First-principles data

MACE-MPA-0 (machine-learned potential) gives SnTiSr2O6 (space group P4mm) (biaxial ε∥ = +0.75%, (001) plane) a strain-induced change in total energy of 1.381 meV per atom and an average in-plane stress (tensile positive) of 2.213 GPa.
DFT-PBEsol predicts that Pb2TiNbO6 (space group P4/mmm) (-4.5% uniaxial strain along [110]) has an atomic volume of 12.5 Å^3/atom.
optB88-vdW gives HfSiC2 (space group P3m1) (ordered P3m1 structure with 38% unlike-atom pairs) a configurational energy relative to the ordered P3m1 structure containing 25% unlike pairs of 23.96 meV per atom.
DFT (LDA) predicts that AlHfN (space group P31m) has a D(E) averaged from about 0.2 eV below to about 0.2 eV above EF of 0.361 states/eV per atom.
CHGNet 0.3.0 (machine-learned potential) predicts that Be2Na2O3 (space group P2_1/c) has a lowest optical-branch frequency at the BZ center (negative for an imaginary mode) of 115.7 1/cm.
DFT-r2SCAN predicts that A15 PtMo3 (space group Pm-3n) (remark: doubtful) has a D(E) averaged from about 0.2 eV below to about 0.2 eV above EF of 0.900 states/eV per atom.
DFT-PBE gives PtCrO2 (space group C2/m) (+3% uniaxial strain along [001], other dimensions held) a mean nearest-neighbour (NN) spacing of 2.019 angstrom, a shortest Cr nearest-neighbour distance of 2.000 angstrom and a longest center-to-vertex distance in the Cr coordination polyhedron of 2.005 angstrom.
MACE-MPA-0+D3(BJ) (machine-learned potential) gives ZnCs2S2O6 (space group R-3m) (remark: without LO-TO splitting) a highest-frequency Γ mode without LO–TO splitting of 848 1/cm.
DFT-PBEsol gives Si2As3PO14 (space group P1) a cell parameter a of 4.494 angstrom, a cell parameter along the b axis of 6.492 angstrom, a cell parameter along the c axis of 7.387 angstrom, a crystallographic density Dx of 4.269 g/cm3, a mean nearest-neighbour (NN) spacing of 1.659 angstrom and a shortest Si nearest-neighbour distance of 1.762 angstrom.
PBE+U predicts that Ni2CoF6 (space group P4_2/mnm) has a cell parameter a of 4.725 angstrom and a cell parameter along the c axis of 9.408 angstrom.
DFT-PBE predicts that monoclinic dilithium carbonate (biaxial ε∥ = -0.75%, (100) plane) (remark: without LO-TO splitting) has a highest-frequency Γ mode without LO–TO splitting of 1453 1/cm. Experimentally, unstrained Li2CO3 (C2/c) has a highest zone-centre phonon of 1468 cm⁻¹ (powder, ATR infrared spectroscopy).
DFT (LDA) predicts that SnSi3O8 (space group C2) (+1% strain applied along the [001] axis) has a hole effective mass mh* harmonically averaged over directions of 3.362 mₑ, a strain-induced change in total energy of -0.032 meV per atom and a uniaxial stress (+ tensile, − compressive) of 0.352 GPa.
rev-vdW-DF2 predicts that Ge4SSeTe2 (space group Pm) has a cell parameter along the b axis of 4.007 angstrom, a crystallographic density Dx of 5.353 g/cm3, a mean nearest-neighbour (NN) spacing of 2.627 angstrom, a β (conventional cell) of 90.63 °, a shortest Te nearest-neighbour distance of 2.765 angstrom and a longest center-to-vertex distance in the Te coordination polyhedron of 2.777 angstrom.
PET-OMAD-S (machine-learned potential) gives BaScIr6Si4 (space group P6/mmm) a lowest optical-branch frequency at the BZ center (negative for an imaginary mode) of -82.55 1/cm.
DFT-PBEsol predicts that VTaCN (space group R3m) has a crystallographic density Dx of 10.89 g/cm3, a mean nearest-neighbour (NN) spacing of 2.100 angstrom, a cell parameter a of 3.038 angstrom, a cell parameter along the c axis of 14.76 angstrom and a mean V-site bond distance (CN = 6) of 2.118 angstrom.
RPBE predicts that PtCo3Fe4 (space group P4/mmm) (remark: doubtful: it includes the strain energy of another functional's geometry) has a heat of formation of -0.07 eV atom⁻¹.
DFT-PBEsol predicts that GaAg4V2Si (space group R-3m) has a net spin moment of 0.59 Bohr magnetons per atom.
PET-OMAD-S+D3(BJ) (machine-learned potential) gives Ga3As2Sb (space group I-4m2) a Hill-averaged shear modulus GH of 34.47 GPa, a VRH-averaged elastic modulus E of 87.65 GPa, a stiffness matrix element C11 of 115.2 GPa, a stiffness matrix element C12 of 25.66 GPa, a stiffness matrix element C13 of 49.67 GPa and a stiffness matrix element C33 of 94.61 GPa.
DFT-PBEsol gives Ni2CoRu (space group F-43m) an average Fermi velocity of 1.647 10⁵ m/s, a spin polarization around the Fermi energy of 2.68 % and a max. atomic spin moment ms of 1.701 μ_B.
DFT-PBE gives NiRuGe2 (space group P2_1) (biaxial ε∥ = -1.5%, (010) plane) an atomic volume of 13.7 Å^3/atom.
MS2 predicts that a 2D slab of elemental antimony (Sb) (biaxial strain ε∥ = +2%) has a strain-induced change in total energy of 8.197 meV per atom and a mean in-plane 2D stress (positive = tensile) of 1.218 N/m.
DFT-r2SCAN predicts that HgCdS2 (space group P3m1) (under uniaxial strain of +2% in the [11-20] direction, other dimensions fixed) has a computed minimum vertical band gap of 0.447 eV.
HSEsol predicts that germanium (Ge) (space group Cmcm) (remark: doubtful: the step to a band edge, which was taken from another method's bands, may not hold here) has a computed energy gap of 0.65 eV.
DFT-PBE gives Al6Fe3Ca3Ba2 (space group R3m) a net spin moment of 0.37 Bohr magnetons per atom.
LDA (VWN) predicts that Zn2Ta (space group Fd-3m) has a density of states at the Fermi level of 0.387 states/eV per atom.
DFT-PBEsol predicts that Sr4PtO6 (space group R-3c) has a heat of formation of -2.37 eV atom⁻¹.
EAM (force field) gives Pt3NiAl4 (space group R3) (-1.2% biaxial strain in the (0001) plane) a strain-induced change in total energy of 1.848 meV per atom and an average in-plane stress (tensile positive) of -1.621 GPa.
DFT-PBEsol predicts that Zn4S3Se (space group P3m1) (biaxial ε∥ = +0.5%, (11-20) plane) has a strain-induced change in total energy of 0.361 meV per atom and an average in-plane stress (tensile positive) of 0.682 GPa.
PBE+U predicts that Cs2V5O13 (space group I4mm) has a net spin moment of 0.05 Bohr magnetons per atom.
PET-OMat-S (machine-learned potential) predicts that β-FeB (space group Pnma) (-2.25% biaxial strain in the (001) plane) has a strain-induced change in total energy of 11.69 meV per atom and an average in-plane stress (tensile positive) of -10.70 GPa.
DFT-PBE predicts that Co2IrRu (space group C2/m) (under uniaxial strain of +1.6% in the [010] direction, other dimensions fixed) has a D(E) averaged from about 0.2 eV below to about 0.2 eV above EF of 1.495 states/eV per atom, an average Fermi velocity of 3.221 10⁵ m/s, a spin polarization around the Fermi energy of -10.14 %, a max. atomic spin moment ms of 1.296 μ_B, a strain-induced change in total energy of 4.583 meV per atom and a uniaxial stress (+ tensile, − compressive) of 7.182 GPa.
DFT-PBE predicts that Li4NbO4 (space group I4/m) (+1% uniaxial strain along [100]) has an atomic volume of 10.9 Å^3/atom.